DFT results

PBE0 predicts that B1 manganese monoxide has a computed band gap of 3.65 eV. Experiment gives it a band gap of 3.6 eV (manganosite).

r2SCAN with spin-orbit coupling predicts that niobium pentabromide (P1̄) (geometry optimized at the r²SCAN+rVV10 level) has a computed band gap of 1.66 eV. Measurements on NbBr5 (phase not stated) find a band gap of 2.0 eV.

B3LYP gives Zn4Si2O7(OH)2·H2O (Imm2) a computed band gap of 5.37 eV.

G0W0@PBE predicts that wulfenite (lead(II) molybdate) (geometry: r2SCAN) has a computed band gap of 4.30 eV.

AM05 gives Mg2GeSe4 (Pnma) a computed band gap of 1.46 eV. Experimentally, it has a band gap of 2.02 eV (orthorhombic, single crystal).

G0W0@r2SCAN, plus r2SCAN's shift by spin-orbit coupling predicts that α-zinc phosphide (geometry: r2SCAN) has a computed band gap of 1.20 eV. When Zn3P2 (P42/nmc) is measured, the band gap is 1.5 eV.

rVV10 predicts that defect chalcopyrite zinc thiogallate (I4̄) has a computed band gap of 2.02 eV.

HSEsol predicts that beta-beryllium iodide has a computed band gap of 5.01 eV.

PBE0 predicts that LaRhO3 (Pnma) (on the r2SCAN structure) has a computed band gap of 2.90 eV. Measurements on LaRhO3 (Pnma) find a band gap of 1.6 eV (perovskite, approximate value).

G0W0@HSE06 predicts that Hg₇InS₆Cl₅ (P1̄) (geometry optimized at the r²SCAN+rVV10 level) has a computed band gap of 3.05 eV. In experiments on Hg7InS6Cl5 (triclinic), the band gap is 2.54 eV.

B3LYP predicts that A7 antimony (remark: it relaxed far from the starting structure) has a computed band gap of 2.36 eV. When Sb (amorphous) is measured, the band gap is 0.1 eV.

vdW-DF-cx gives tetragonal thallium indium diselenide (I4/mcm) a computed band gap of 0.49 eV. Experimentally, it has a band gap of 1.18 eV (300 K, optical absorption edge).

r2SCAN meta-GGA gives Ba₅(BO₃)₃F (Pnma) a computed band gap of 4.63 eV. Measurements on it find an optical gap of 5.42 eV (orthorhombic, Sr5(BO3)3F type, single crystal, 80 K, optical absorption).

G0W0@PBE gives K₂AgVS₄ (Fddd) (geometry optimized at the r²SCAN+rVV10 level) a computed band gap of 2.71 eV.

LAK predicts that double perovskite Sr₂CaWO₆ (P2₁/c) has a computed band gap of 3.72 eV. Experiment gives it an optical gap of 3.6 eV (at room temperature, from the onset of optical absorption).

PBE+D3 gives RbAg₂SbS₄ (P3₂21) a computed band gap of 0.59 eV.

HSE06 hybrid DFT gives β-Ga2O3 (C2/m) (on the r2SCAN structure) a computed band gap of 4.18 eV. Experimentally, Ga2O3 (C2/m) has a band gap of 4.6 eV (β).

revPBE+D3 gives BaEu₂ZnO₅ (Pnma) a computed band gap of 0.00 eV.

HSE06, corrected for spin-orbit coupling predicts that ferberite (iron(II) tungstate) has a computed band gap of 2.37 eV.

G0W0@HSE06 gives ilmenite NiTiO3 (R-3) (on the r2SCAN+U structure) a computed band gap of 4.90 eV.

r2SCANh predicts that Ba4B11O20F (Cmc21) (on the r2SCAN structure) has a computed band gap of 6.44 eV.

r2SCAN0 predicts that K₂ZnSn₂Se₆ (P4/ncc) (geometry optimized at the r²SCAN+rVV10 level) has a computed band gap of 3.37 eV. As measured, K2ZnSn2Se6 (tetragonal) has a band gap of 1.71 eV.

HSE06 with spin-orbit coupling gives BaIn₂O₄ (P2₁/c) (geometry: r2SCAN) a computed band gap of 2.71 eV. Experiment gives it a band gap of 2.8 eV (monoclinic, powder, diffuse reflectance).

HSE06+D3 predicts that MnAl2O4 spinel (Fd-3m) (remark: D3 may have made this false) has a computed band gap of 4.71 eV.

r2SCANh predicts that ZnCo2O4 (Fd-3m) has a computed band gap of 3.20 eV. Measurements on ZnCo2O4 (Fd-3m) find a band gap of 1.3 eV (film, x-ray photoemission and absorption with optical spectroscopy).

HSE06 hybrid DFT predicts that YVO4 (I41/amd) has a computed band gap of 4.59 eV. As measured, YVO4 (I41/amd) has a band gap of 3.8 eV.

vdW-DF2 predicts that chromium trifluoride (R3̄c) has a computed band gap of 1.94 eV.

HSE06 hybrid DFT gives cadmium(II) chloride (R3̄m) a computed band gap of 5.13 eV. In experiments on it, the band gap is 6.4 eV (single crystal, near-normal-incidence reflectance).

OFR2 gives epsilon-tellurium tetraiodide a computed band gap of 1.64 eV.

HSE06 hybrid DFT predicts that HoFeO3 (Pnma) (remark: 4f levels left out) has a computed band gap of 3.65 eV. Experimentally, it has an optical gap of 2.07 eV (taking the gap as direct, at room temperature, from a Tauc plot of absorbance, on a polycrystal).

HSE06, corrected for spin-orbit coupling gives 2H-tungsten diselenide a computed band gap of 1.65 eV. In the lab, it shows a band gap of 1.25 eV (an indirect gap, at an unstated temperature).

HSEsol gives NaOsO3 (Pnma) a computed band gap of 1.63 eV. Experimentally, NaOsO3 (Pnma) has a band gap of 0.1 eV (extrapolated to 0 K, by optical conductivity).